* rhombohedral BiFeO3 (R3c), at 5 GPa: PBEsol volume per atom 11.6 Å^3/atom; vs experiment: BiFeO3 (R3c) at ambient pressure: volume 12.36 Å³/atom (296 K, diffraction)